First-principles data

In experiments on unstrained PbTiO3 (tetragonal perovskite, P4mm), the highest zone-centre phonon is 626.8 cm⁻¹ (ceramic, 300 K, unpolarised Raman).
Task: estimate the DFT-PBEsol result for tetragonal lead(II) titanate (+1% uniaxial strain along [100]) (remark: without LO-TO splitting).
Answer: highest optical phonon frequency at Γ 659 cm-1

Task: estimate the DFT-r2SCAN result for HfNi2Si2 (space group I4/mmm, No. 139) (at 10 GPa).
Answer: mean density of states in a window of roughly ±0.2 eV centred on EF 0.491 states/eV per atom